{"compound": "CGaMg3", "space_group": "Pm-3m", "method": "DFT (r2SCAN)", "remark": "without LO-TO splitting", "top zone-centre optical mode [1/cm]": 570}
{"compound": "Au2InNi", "space_group": "P4/mmm", "method": "hybrid DFT (HSE06)", "electronic DOS in a window of about ±0.2 eV centered on the Fermi energy [states/eV per atom]": 0.413, "mean magnitude of the group velocity on the Fermi surface [10⁵ m/s]": 7.348}
{"compound": "La2MgO6Si", "space_group": "R-3", "method": "r2SCAN+D3(BJ)", "ΔE_f [eV per atom]": -3.5}
{"compound": "CdMg2S4Zn", "space_group": "P-4m2", "method": "hybrid DFT (HSE06)", "computed E_g^dir [eV]": 3.414}
{"compound": "KORb", "space_group": "P4/nmm", "method": "SevenNet-l3i5 (machine-learned potential)", "average volume per atom [Å³ per atom]": 26}
{"compound": "2H-zinc monosulfide", "system": "P = 6 GPa", "method": "hybrid DFT (HSE06)", "computed E_g^dir [eV]": 3.627, "observed": "ZnS (2H, P63mc) at ambient pressure: band gap = 3.91 eV (2 K, gap at Gamma)"}
{"compound": "rock-salt TaC", "space_group": "Fm-3m", "system": "+1.5% uniaxial strain along [111]", "method": "PET-MAD-S 1.6 (machine-learned potential)", "remark": "without LO-TO splitting", "top zone-centre optical mode [1/cm]": 511}
{"compound": "Ag2Cu2Rh", "space_group": "C2/m", "method": "DFT (r2SCAN)", "mass density [g/cc]": 10.35, "mean nearest-neighbor separation [angstrom]": 2.649, "lattice parameter along the a axis [angstrom]": 8.360, "cell length b [angstrom]": 3.874, "cell parameter along the c axis [angstrom]": 5.961, "β (conventional cell) [degrees]": 132.2}
{"compound": "AlBiO6Zn2", "space_group": "R3", "method": "DFT (r2SCAN)", "remark": "without LO-TO splitting", "top zone-centre optical mode [1/cm]": 625}
{"compound": "CuGaPt2", "space_group": "I4/mmm", "method": "PET-OMAD-S (machine-learned potential)", "remark": "without LO-TO splitting", "top zone-centre optical mode [1/cm]": 209}
{"compound": "rhombohedral elemental antimony", "system": "strained +2.25% in shear between [1-100] and [0001]", "method": "PET-OMAD-S (machine-learned potential)", "remark": "without LO-TO splitting", "top zone-centre optical mode [1/cm]": 134, "observed": "unstrained Sb (R-3m): highest zone-centre phonon = 155.8 cm⁻¹ (single crystal, 7 K, femtosecond pump-probe reflectivity)"}
{"compound": "half-Heusler BiDyPd", "method": "PET-OMat-S (machine-learned potential)", "remark": "not the ground state", "average volume per atom [Å³ per atom]": 25}
{"compound": "GaHNaP", "space_group": "P3m1", "method": "DFT-PBEsol", "average volume per atom [Å³ per atom]": 17}
{"compound": "Ca2InPd3", "space_group": "R-3m", "method": "DFT (r2SCAN)", "electronic DOS in a window of about ±0.2 eV centered on the Fermi energy [states/eV per atom]": 0.432}
{"compound": "SSe3Sn5Te", "space_group": "R3m", "system": "uniaxially strained by +1.5% along [0001], zero transverse strain", "method": "DFT-PBEsol", "lowest q = 0 optical phonon frequency ν_opt (minus sign if imaginary) [1/cm]": 10.48}
{"compound": "Mg6O8Sn", "space_group": "Fm-3m", "method": "DFT (r2SCAN)", "effective mass of electrons [m_e]": 0.36}